Simulation summary

crystal, space group, case, functional, remark, result, measured
BaZn2GeSn, "I4mm, #107", -, r2SCAN+SOC, -, density of states N(E) averaged over approximately E_F ± 0.2 eV 0.210 states/eV per atom, -
stannite Cu2ZnSiS4, -, -, PET-OMAD-S (machine-learned potential), -, E_form -0.60 eV per atom, -
wurtzite AlN, "P63mc, #186", +2.25% shear strain between [0001] and [11-20], DFT-PBEsol, -, strain energy 1.843 meV per atom; τ 2.509 GPa, -
TiV4W, "F-43m, #216", +1% biaxial strain in the (001) plane, DFT-r2SCAN, -, ρ 8.379 g/cm³; mean nearest-neighbour distance 2.606 Å; distance from titanium to the closest atom in its first coordination shell 2.888 Å; distance from titanium to the furthest atom in its first coordination sphere 3.038 Å; strain perpendicular to the (001) plane -1.298 %, -
YRhH6, "R-3m, #166", -, DFT-PBEsol, -, electron effective mass m* 0.51 m_0, -
ZrSn3Se8, "R-3m, #166", -, r2SCAN+D3(BJ), -, V/N 26.6 Å³/atom, -
MgCdZnS3, "R3m, #160", "+2% uniaxial strain along [11-20], other dimensions held", DFT-r2SCAN, -, calculated min. direct gap 2.207 eV, -
NaBeAs, "P63/mmc, #194", -, DFT-PBEsol, -, V/N 18.5 Å³/atom, volume 18.85 Å³/atom (diffraction)
MgCdSSe, "P3m1, #156", "+3% biaxial strain in the (0001) plane, other dimensions held", evGW0@r2SCAN, -, calculated min. direct gap 2.527 eV, -
Sr2Ag2Al, "Immm, #71", -, DFT-r2SCAN, -, bulk resistivity at room temperature 29.0 μΩ-cm, -
La2YNi2, "Cmmm, #65", -, DFT-PBEsol, -, bulk resistivity at room temperature 54.4 μΩ-cm, -
KMg4Sb3, "R-3m, #166", -, DFT-PBEsol, without LO-TO splitting, highest Γ-point phonon frequency 303 cm-1, -
MnSbO2I, "P21/m, #11", -, DFT-HSE06, not the ground state, hole conductivity effective mass (directional harmonic mean) 0.893 m_0; G_H 15.90 GPa; Hill Young's modulus E_H 40.76 GPa; largest single-site spin moment (m_max) 4.357 μ_B; isotropic Poisson ratio (VRH) 0.282; aggregate compressional wave velocity V_P 3.199 km s⁻¹, -
Sc2Ru4BCSi2, Amm2, -, PET-OMat-S (machine-learned potential), without LO-TO splitting, highest Γ-point phonon frequency 537 cm-1, -
NiB, "Cmcm, #63", -, DFT-HSE06, without LO-TO splitting, highest Γ-point phonon frequency 797 cm-1, -
BaPdSnSi2, "I4mm, #107", +3% shear strain between [001] and [110], DFT-HSE06, -, lowest optical-branch frequency at the BZ center (negative for an imaginary mode) 86.51 cm-1, -
Al2In3Ga3N8, "P3m1, #156", -, DFT (LDA), -, calculated E_gap 0.43 eV, -
NbAuLi, "Cmme, #67", -, DFT-r2SCAN, -, "ρ 9.704 g/cm³; mean nearest-neighbour distance 2.725 Å; cell parameter a 3.945 Å; length of lattice vector b 4.081 Å; unit-cell parameter c 12.62 Å; ⟨d_NN⟩ (Li site, 12-fold coordination) 2.893 Å", -
Pb5S2Se2Te, R3m, "+2% uniaxial strain along [0001], other dimensions held", DFT-HSE06, without LO-TO splitting, highest Γ-point phonon frequency 220 cm-1, -
chalcopyrite AgInTe2, -, -, DFT-r2SCAN, -, E_form -0.38 eV per atom, "formation enthalpy -123 kJ/mol, or -0.3187 eV/atom"
YNi3Zn2, "P6/mmm, #191", -, DFT-HSE06, -, lowest optical-branch frequency at the BZ center (negative for an imaginary mode) -59.82 cm-1, -
Sc3Sb2Se, "P-3m1, #164", -, PET-OMat-S (machine-learned potential), -, E_form -1.15 eV per atom, -
Ni3Sn-type La3Al, "P63/mmc, #194", -, SCAN, doubtful: it includes the strain energy of another functional's geometry, E_form -0.26 eV per atom, -
TiSi, "Cmcm, #63", -, DFT (LDA), -, E_form -0.86 eV per atom, TiSi (Pnma): formation enthalpy -159 kJ/mol
TiCrSn2O8, "Immm, #71", -, DFT-PBEsol, -, V/N 11.0 Å³/atom, -
ilmenite-type ZnSiO3, -, -, DFT-HSE06, -, cell parameter a 4.744 Å; unit-cell parameter c 13.81 Å; ρ 5.236 g/cm³; mean nearest-neighbour distance 1.811 Å; average distance from Si to its 6 nearest neighbors 1.788 Å, "a = 4.746, c = 13.757 Å (ilmenite), density 5.253 g/cm³ (ilmenite, X-ray density, powder X-ray diffraction)"
C15 LaCo2, -, -, optB88-vdW, -, lowest optical-branch frequency at the BZ center (negative for an imaginary mode) 98.26 cm-1, -
HRhTe2, Pmn21, -, rVV10, -, E_form -0.09 eV per atom, -
CaMgYWO6, "Cm, #8", -, SevenNet-0 (machine-learned potential), -, V/N 13.0 Å³/atom, -
SnPb4Se4Te, "R3m, #160", -, HISS, -, calculated E_gap 0.69 eV, "SnPb4Se4Te (alloy, Fm-3m): band gap 0.14 eV (300 K, handbook value)"
YHSe2, "Pmn21, #31", -, vdW-DF3-opt1, -, V/N 23.4 Å³/atom, -
YHfRu2, P4/mmm, -, DFT-HSE06, -, calculated E_gap 0.00 eV, -